First-principles data

* Ti3TaIn2 (P4/mmm, tetragonal), under an applied pressure of 5 GPa: DFT-LDA DOS within ~0.2 eV of EF 0.704 states/eV per atom
* ordered Cd0.25Hg0.75Se0.5Te0.5 (Cmm2, orthorhombic): HSE (remark: doubtful: it includes the strain energy of another functional's geometry) ΔHf -0.4 eV per atom
* Ba2LaPdO6 (Fm-3m, cubic): MACE-MPA-0 (machine-learned potential) polycrystalline P-wave velocity 4.995 km/s, S-wave velocity of the polycrystalline material 2.589 km/s, ΘD (elastic) 341.1 K
* HgPb3Se3Te (R3m), at 6 GPa: PET-OMAD-S (machine-learned potential) (remark: without LO-TO splitting) highest phonon wavenumber at q = 0 (without LO–TO splitting) 159 cm⁻¹
* MoNiSn (P6_3/mmc, hexagonal), using the NbNiSn cell parameters: HSE net magnetic moment μ 0.5 μB per atom
* Pd7Ag (Fm-3m, cubic): HSE (remark: without LO-TO splitting) highest phonon wavenumber at q = 0 (without LO–TO splitting) 223 cm⁻¹
* MgIr2Ga (P4/mmm), -0.75% biaxial strain in the (100) plane: PET-OMAD-S (machine-learned potential) (remark: without LO-TO splitting) highest phonon wavenumber at q = 0 (without LO–TO splitting) 367 cm⁻¹
* RuRhAl2 (P4/mmm, tetragonal): r²SCAN lattice parameter a 4.203 Å, c 2.988 Å, ρ 8.115 g/cm^3, mean nearest-neighbour distance 2.578 Å
* ordered Ta0.5Nb0.5CoSi (P-4m2, tetragonal), (001) plane strained biaxially by +1.5%: GGA-PBEsol frequency of the lowest Γ-point optical mode (negative values denote imaginary frequencies) 146.2 cm⁻¹
* orthorhombic CdP2: r²SCAN (remark: doubtful: two programs disagree under PBEsol) volume 23 Å³ per atom [lab value: volume 23.07 Å³/atom (diffraction)]
* CaCo2SiP (I4mm): rSCAN DOS within ~0.2 eV of EF 0.568 states/eV per atom
* Mg3La (I4/mmm): r²SCAN ρ 3.224 g/cm^3, mean nearest-neighbour distance 3.240 Å, lattice parameter a 5.122 Å, c 16.64 Å, average of the 14 shortest interatomic distances from the La site 3.519 Å
* Cr3Si-type Nb3Pt: HSE volume 17 Å³ per atom [lab value: volume 17.13 Å³/atom (diffraction)]
* Co4Ti3Mn (Im-3m, cubic): GGA-PBEsol DOS within ~0.2 eV of EF 0.869 states/eV per atom, near-EF spin polarization 9.49 %, modulus of rigidity (Hill average) 76.84 GPa, E_VRH 203.2 GPa, elastic tensor component C11 268.7 GPa, elastic tensor component C12 151.6 GPa
* CaPtSiGe2 (I4mm, tetragonal), (110) plane strained biaxially by +1.2%: r²SCAN DOS within ~0.2 eV of EF 0.310 states/eV per atom, strain-induced change in total energy 2.246 meV per atom, ⟨σ∥⟩ (tension positive) 1.603 GPa
* Mg3ZnGe2O8 (R-3m): SevenNet-l3i5 (machine-learned potential) bulk elastic modulus 159 GPa
* Zn2Al3GaO8 (R-3m): r2SCAN+D4 (remark: doubtful) hole effective mass (harmonic mean over directions) 0.914 m₀
* CsRbTe (P4/nmm, tetragonal), (001) plane strained biaxially by +3%, remaining dimensions unchanged: PBEsol+D3(BJ)-ATM strain-induced change in total energy 8.247 meV per atom, ⟨σ∥⟩ (tension positive) 0.829 GPa
* AuPt2Zn (P4/mmm): DFT-LDA DOS within ~0.2 eV of EF 0.757 states/eV per atom, mean magnitude of the group velocity on the Fermi surface 4.202 10⁵ m/s
* CaAsN (P21/m): GGA-PBEsol bulk elastic modulus 66 GPa
* Zr4WCr (P4/mmm, tetragonal): PBEsol+DMFT largest persistent d-electron local moment in the paramagnet 3.159 μB, highest instantaneous on-site magnetic moment of the d electrons 3.495 μB
* KCaBr3 (Cmcm, orthorhombic), (001) plane strained biaxially by -0.75%: HSE06+BSE exciton binding energy (lowest direct state) 0.772 eV, optical gap (lowest bright exciton) 4.897 eV, refractive index n at 589 nm with electron-hole interaction 1.911
* TaWV2S8 (Pmm2, orthorhombic), (010) plane strained biaxially by +1.6%: HSE06+D3(BJ) DOS within ~0.4 eV of EF 0.104 states/eV per atom, near-EF spin polarization -4.24 %, largest local magnetic moment (spin contribution) 1.419 μB, strain-induced change in total energy 7.206 meV per atom, ⟨σ∥⟩ (tension positive) 4.114 GPa
* LiCdN (R3m): PET-OMat-S (machine-learned potential) bulk elastic modulus 32 GPa
* HgO2 (Pa-3, cubic), under an applied pressure of 10 GPa: MACE-MPA-0 (machine-learned potential) frequency of the lowest Γ-point optical mode (negative values denote imaginary frequencies) 17.40 cm⁻¹
* ordered K0.5Na0.5Mg0.25Zn0.75P (Fmm2, orthorhombic): HSE ΔHf -0.5 eV per atom
* ZrNbAl4 (P6/mmm): HSE (remark: doubtful: the cell and its end members may not have kept one structure) mixing energy relative to NbAl2 and ZrAl2 in the P6/mmm structure 48.75 meV per atom
* LaPdGa (Imm2, orthorhombic): PET-OMat-S (machine-learned potential) ΔHf -0.8 eV per atom
* NaAgSe (P63/mmc): HSE calculated minimum direct energy gap 0.658 eV
* ordered Mg0.75Zn0.25Se (R-3m, rhombohedral): r²SCAN calculated minimum direct energy gap 1.827 eV
* C54 TiGe2 (Fddd), -1.5% uniaxial strain along [001]: PET-OMAD-S (machine-learned potential) (remark: without LO-TO splitting) highest phonon wavenumber at q = 0 (without LO–TO splitting) 330 cm⁻¹
* Ba4C3F (Pm-3m): GGA-PBEsol ΔHf 0.2 eV per atom